Calculated properties

r²SCAN+rVV10 gives orthorhombic molybdenum borocarbide (Mo2BC) (space group No. 63) a lattice constant a of 3.093 Å, a lattice constant b of 17.378 Å and a lattice constant c of 3.060 Å.
RPBE gives orthorhombic strontium hafnate (space group No. 62) a lattice constant a of 5.897 Å, a lattice constant b of 8.297 Å and a lattice constant c of 5.857 Å. Experiment gives it a = 4.069 Å (perovskite, pseudocubic one-formula cell, on the paper's own axes).
LAK predicts that orthorhombic potassium ferrite (KFeO2) (space group No. 61) has a lattice constant a of 5.608 Å, a lattice constant b of 11.262 Å and a lattice constant c of 15.916 Å. When it is measured, a = 5.577, b = 11.227, c = 15.89 Å (diffraction, on the paper's own axes).
PBE+D3 predicts that alpha-lanthanum sesquisulfide has a lattice constant a of 7.515 Å, a lattice constant b of 4.127 Å and a lattice constant c of 15.695 Å. As measured, La2S3 (Pnma) has a = 7.66, b = 4.22, c = 15.95 Å (diffraction, on the paper's own axes).
SCAN predicts that antifluorite lithium selenide (space group No. 225) has a lattice constant a of 5.964 Å. Measurements on it find a = 6.01 Å (cF12).
RPBE gives L21 Co2FeGa a lattice constant a of 5.772 Å. Experiment gives it a = 5.737 Å (298 K).
B3LYP predicts that auricupride (Cu3Au) has a lattice constant a of 3.843 Å. As measured, Cu3Au (Pm-3m) has a = 3.745 Å.
r²SCAN predicts that Ba2NiWO6 (space group Fm-3m) has a lattice constant a of 8.073 Å. In the lab, Ba2NiWO6 (Fm-3m) shows a = 8.067 Å (powder XRD).
BEEF-vdW predicts that cubic HoIr (space group No. 221) has a lattice constant a of 3.421 Å. In the lab, HoIr (Pm-3m) shows a = 3.383 Å (diffraction).
optB86b-vdW predicts that monoclinic thorium dicarbide has a lattice constant a of 6.705 Å, a lattice constant b of 4.241 Å, a lattice constant c of 6.692 Å and a cell angle β of 103.86 degrees. In the lab, ThC2 (C2/c) shows a = 6.691, b = 4.231, c = 6.744 Å (monoclinic C2/c, powder, on the paper's own axes).
r²SCAN gives α-anhydrous borax (space group No. 2) a lattice constant a of 6.528 Å, a lattice constant b of 8.624 Å, a lattice constant c of 10.471 Å, a cell angle α of 93.10 degrees, a cell angle β of 94.86 degrees and a cell angle γ of 90.54 degrees.
BLYP gives α-silver orthovanadate a lattice constant a of 11.277 Å, a lattice constant b of 5.211 Å, a lattice constant c of 10.410 Å and a cell angle β of 118.58 degrees. When it is measured, a = 10.188, b = 4.975, c = 10.201 Å (single crystal, 153 K, single-crystal X-ray diffraction, on the paper's own axes).